Compound  Space group  System  measured  Functional  Remark  Result
Mg4S2SeTe  Cm  -  -  r²SCAN  -  density 2.929 g/cm³; mean distance to the nearest neighbour 2.519 Å; lattice constant a 15.38 Å; lattice constant b 4.219 Å; lattice constant c 7.273 Å; β of the conventional cell 117.9 °
Ba3Sc2ZrSO8  C2/m  -  -  HSE06  doubtful: the cell and its end members may not have kept one structure  energy of mixing from Ba3Sc2ZrO9 and Ba3Sc2ZrS9 in the P-3m1 structure -21.25 meV/atom
Ca2BiSbO6  C2/m  lattice parameters set to Ca2InSbO6 values  -  HSE06  -  calculated smallest direct gap 4.404 eV
K3Sc3Se2STe3  Cm  +1.6% strain along the [100] axis, no transverse cell relaxation  -  HSE06  -  calculated band gap 1.69 eV
intermetallic TiCr2  Fd-3m  -  -  HSEsol  -  density of states within about 0.4 eV of the Fermi level 0.378 states/eV per atom
Na3TeF  Pm-3m  -  -  r²SCAN+D4  -  static dielectric constant 9.2
ordered Ge0.3Si0.7  Imm2  uniaxial [010] strain of +1%  -  HSE06  -  calculated smallest direct gap 0.936 eV; energy relative to the unstrained cell 1.062 meV/atom; uniaxial stress, positive in tension 1.621 GPa
ordered InP0.8Sb0.2  Imm2  -  -  r²SCAN  -  lattice constant a 4.266 Å; lattice constant b 21.35 Å; lattice constant c 6.022 Å; density 4.964 g/cm³; mean distance to the nearest neighbour 2.582 Å
ordered Mg2Si0.5Ge0.5O4  I-4  -  -  r²SCAN+D3(BJ)-ATM  -  volume 11.5 Å³ per atom
BeCd4S2Se3  R3m  -  -  r²SCAN  -  density 5.010 g/cm³; mean distance to the nearest neighbour 2.475 Å; lattice constant a 4.114 Å; lattice constant c 51.53 Å; mean distance from the Be site to its 4 nearest neighbours 2.375 Å
lead hafnium oxide PbHfO3  R3m  ε_biax = -0.75% in the (0001) plane  unstrained PbHfO3 (perovskite, Pbam): band gap 3.4 eV (optical measurement)  EV93  -  calculated band gap 3.51 eV
Ba3OS2  P-3m1  -  -  LDA  without LO-TO splitting  highest zone-center phonon 301 cm⁻¹
AuBiOS  Cmme  -  -  PBEsol  -  lowest optical phonon at the zone centre (negative if imaginary) 13.67 cm⁻¹
In5As3Sb2  Imm2  -  -  PBEsol  -  elastic Debye temperature 217.9 K
hafnium titanium platinum arsenide HfTi2Pt4As4  I-42m  -  -  PBEsol  -  electron effective mass 0.33 electron masses
sodium aluminum selenide NaAlSe2  C2  uniaxial [010] strain of +1.2%  -  r²SCAN  -  calculated band gap 3.27 eV
Zn7S6Se  R3m  -  -  PBEsol  -  elastic constant C13 45.24 GPa; elastic constant C33 139.8 GPa; elastic constant C44 29.24 GPa; Poisson's ratio (Hill average) 0.308; longitudinal speed of sound in a polycrystal 5.255 km/s; transverse speed of sound in a polycrystal 2.769 km/s
Ba3Sr3As2PBr3  Cm  -  -  GAM  -  mean electronic relative permittivity 5.751; long-wavelength refractive index (mean over directions) 2.398
In2B3P5  Imm2  -  -  PBEsol+SOC  -  density of states within about 0.2 eV of the Fermi level 0.080 states/eV per atom
intermetallic La3Ga2  I4/mmm  ε_biax = +1.5% in the (001) plane  -  r²SCAN  -  volume 28.6 Å³ per atom
magnesium nickel nitride Mg2NiN2  C2/m  -  -  PBEsol  without LO-TO splitting  highest zone-center phonon 714 cm⁻¹
1T-VTe2  -  applied [1-100]–[11-20] shear of +2.25%  -  HSE12s  -  largest spin moment on one atom 1.970 μB
cesium gold cadmium selenide CsAuCdSe2  Cmme  ε_biax = +1.5% in the (001) plane  -  r²SCAN  -  energy relative to the unstrained cell 1.002 meV/atom; mean in-plane stress, positive in tension 0.332 GPa
yttrium palladium germanide YPd2Ge2  I4/mmm  uniaxial [100] strain of +0.5%  -  PBEsol  -  density of states within about 0.2 eV of the Fermi level 0.517 states/eV per atom; energy relative to the unstrained cell 0.118 meV/atom; uniaxial stress, positive in tension 0.477 GPa
cobalt aluminum germanide CoAlGe  P4/nmm  +2% equibiaxial strain in (110), other strain components zero  -  PBEsol  -  density of states within about 0.2 eV of the Fermi level 0.449 states/eV per atom; spin polarisation near the Fermi level 29.59 %; largest spin moment on one atom 0.434 μB; energy relative to the unstrained cell 11.23 meV/atom; mean in-plane stress, positive in tension 6.207 GPa
alpha-Li2O  -  uniaxial [001] strain of +1.5%  unstrained Li2O (Fm-3m): volume 8.26 Å³/atom (diffraction)  rigid-ion Morse (force field)  -  volume 8.3 Å³ per atom
Cd2Zn3S3Te2  Cm  -  -  PBEsol  -  volume 24.4 Å³ per atom
ordered Ga0.75Al0.25P0.75Sb0.25  R3m  -  -  PET-OMat-S (machine-learned potential)  without LO-TO splitting  highest zone-center phonon 401 cm⁻¹
ordered CaS0.5Te0.5  R-3m  -  -  LDA  -  calculated smallest direct gap 2.154 eV
ordered CaOBr0.25Cl0.75  Cm  -  -  MACE-MPA-0+D3(BJ) (machine-learned potential)  -  shear modulus (Hill average) 14.51 GPa; Young's modulus (Hill average) 36.65 GPa; highest zone-centre vibration of the computed cell 946.1 cm⁻¹; energy of mixing from CaOCl and CaOBr in the C2/m structure 1.698 meV/atom; Poisson's ratio (Hill average) 0.263
intermetallic Fe5Co  Cmmm  -  -  PET-OMat-S (machine-learned potential)  without LO-TO splitting  highest zone-center phonon 305 cm⁻¹
YBiO2F2  P-4m2  -  -  HSE06+BSE  -  median energy of the optical transitions 6.699 eV